Computed values

Q: What does PBEsol give for B2AlP2As [I-4m2] (remark: doubtful)?
A: The mean electronic dielectric constant ε_∞ is 10.44 and the zero-frequency electronic refractive index (directional average) is 3.230.

Task: estimate the LDA result for hcp Zn [P63/mmc, #194] (started as Cmcm).
Answer: atomic volume 13.2 Å3/atom
Experiment gives it a volume of 15.21 Å³/atom (diffraction).

Task: estimate the HSE06 result for orthorhombic NbAu [Pmma, #51].
Answer: atomic volume 17.2 Å3/atom

Q: What does r2SCAN give for monoclinic ordered Ge0.625Si0.375 [Pm, #6] (remark: without LO-TO splitting)?
A: The top zone-centre optical mode is 411 cm-1.

Q: What does vdW-DF-cx give for tetragonal Ga3PAs2 [I-4m2, #119] (+2.4% biaxial strain in the (001) plane, other dimensions held)?
A: The calculated min. direct gap is 0.267 eV.

Task: estimate the PBEsol result for monoclinic SrW2O6 [C2/m, #12].
Answer: B_0 110 GPa

Task: estimate the PBEsol result for monoclinic ordered MgSe0.75Te0.25 [Cm, #8].
Answer: m_e* 0.19 m₀

Task: estimate the MACE-MPA-0 (machine-learned potential) result for orthorhombic Sr2CdO3 [Immm, #71].
Answer: shear modulus (VRH average) 38.71 GPa, E_VRH 99.77 GPa, Poisson's ratio (Voigt–Reuss–Hill average) 0.289, speed of sound (longitudinal, polycrystalline) 4.869 km s⁻¹, isotropic aggregate V_S 2.654 km s⁻¹ and Debye temperature from elastic constants 343.4 K

Task: estimate the r2SCAN result for YCuTe2 [P2/m].
Answer: theoretical density 6.033 g/cm3, average nearest-neighbour interatomic distance 2.716 angstrom, length of lattice vector a 6.909 angstrom, b 4.334 angstrom, c lattice constant 7.496 angstrom and angle between the a and c axes of the conventional cell 91.01 deg

Task: estimate the PET-OMat-S (machine-learned potential) result for L12 Fe3Ga (-2% biaxial strain in the (001) plane).
Answer: lowest zone-center optical phonon frequency (negative if imaginary) 177.7 cm-1

Task: estimate the r2SCAN result for rhombohedral BaCuZnIn [R3m, #160] (on the lattice of BaPtZnIn).
Answer: average DOS within approximately ±0.2 eV of the Fermi level 0.670 states/eV per atom, Fermi velocity averaged over the Fermi surface 4.176 10⁵ m/s, Drude ħω_p (rms average over x, y and z) 4.484 eV, ω_p (basal plane) 5.039 eV, c-axis unscreened plasma energy 3.090 eV and direction-averaged ρλ 16.50 10⁻¹⁶ Ω m²

Q: What does PBEsol give for rhombohedral ScBi2InO6 [R3, #146]?
A: The m_e* is 0.78 m₀.

Q: What does PBEsol give for tetragonal Zr2TaIn [P4/mmm, #123]?
A: The Debye temperature from elastic constants is 261.5 K.

Task: estimate the PET-OMAD-S (machine-learned potential) result for Sn2PbSiO8 [Cmmm] (remark: without LO-TO splitting).
Answer: top zone-centre optical mode 752 cm-1

Q: What does MACE-MPA-0 (machine-learned potential) give for tetragonal VNb2CN2 [I4/mmm, #139]?
A: The single-crystal elastic constant C44 is 53.38 GPa, the Poisson's ratio (Voigt–Reuss–Hill average) is 0.352, the speed of sound (longitudinal, polycrystalline) is 7.636 km s⁻¹, the isotropic aggregate V_S is 3.645 km s⁻¹ and the Debye temperature from elastic constants is 555.1 K.

Q: What does r2SCAN give for monoclinic ordered Cs0.5Rb0.5AlS2 [C2, #5] (-3% uniaxial strain along [010])?
A: The total energy per atom referenced to zero strain is 1.773 meV atom⁻¹ and the axial stress under uniaxial loading (tensile positive) is -0.631 GPa.

Q: What does HSE06 give for beta-Cu2HgI4 [I-42m] (-3% uniaxial strain along [001])?
A: The calculated band-gap energy is 1.95 eV.
As measured, Cu2HgI4 (I-42m) has a band gap of 1.96 eV (film, optical measurement).

Task: estimate the PBEsol result for Ti3C [R-3c].
Answer: average DOS within approximately ±0.2 eV of the Fermi level 0.815 states/eV per atom

Task: estimate the r²SCAN+D3(BJ)-ATM result for YHfTaO6 [P42nm].
Answer: lowest zone-center optical phonon frequency (negative if imaginary) 69.65 cm-1, mean electronic dielectric constant ε_∞ 4.422, zero-frequency electronic refractive index (directional average) 2.103 and birefringence (n_e − n_o) 0.090

Task: estimate the HSE06 result for Hf2Ti2C3 [I4/mmm].
Answer: average DOS within approximately ±0.2 eV of the Fermi level 0.323 states/eV per atom

Task: estimate the EAM (force field) result for tetragonal Ni2Cu2Al [I4/mmm, #139] (-2% biaxial strain in the (001) plane).
Answer: lowest zone-center optical phonon frequency (negative if imaginary) 132.2 cm-1

Q: What does MACE-MPA-0 (machine-learned potential) give for Ti3Pd5 [P4/mmm] (-1.5% biaxial strain in the (001) plane)?
A: The total energy per atom referenced to zero strain is 4.660 meV atom⁻¹ and the average in-plane normal stress (+ tensile, − compressive) is -3.088 GPa.

Q: What does PBEsol give for orthorhombic VFe2 [Immm, #71] (remark: doubtful)?
A: The lowest zone-center optical phonon frequency (negative if imaginary) is 225.4 cm-1.

Q: What does HSE12s give for hcp Pb (started as hcp)?
A: The calculated band-gap energy is 0.00 eV.
In experiments on Pb (phase not stated), the band gap is 0 eV (a metal, no gap).

Task: estimate the r2SCAN result for trigonal ordered MgS0.5Te0.5 [P3m1, #156].
Answer: heat of formation -1.29 eV atom⁻¹

Task: estimate the r2SCAN result for orthorhombic NiAsTe [Pmn21, #31].
Answer: atomic volume 19.4 Å3/atom

Task: estimate the HSE12s result for tetragonal NbMoCu2Al4 [P-4m2, #115].
Answer: calculated band-gap energy 0.00 eV

Task: estimate the LDA result for rhombohedral CsIrS2 [R-3m, #166] (remark: doubtful: it includes the strain energy of another functional's geometry).
Answer: heat of formation -0.51 eV atom⁻¹

Task: estimate the LDA result for KNa2P [Pmmn].
Answer: calculated band-gap energy 0.18 eV

Q: What does PBEsol give for InGa2BP4 [R3m] (-0.5% biaxial strain in the (0001) plane)?
A: The atomic volume is 19.0 Å3/atom.

Task: estimate the SevenNet-0 (machine-learned potential) result for rhombohedral CsNO3 [R3m, #160].
Answer: atomic volume 22.4 Å3/atom
When CsNO3 (P31) is measured, the volume is 18.00 Å³/atom (diffraction).

Q: What does PBEsol+D3(BJ) give for Au2P2TeSe3 [P1]?
A: The average DOS within approximately ±0.2 eV of the Fermi level is 0.193 states/eV per atom.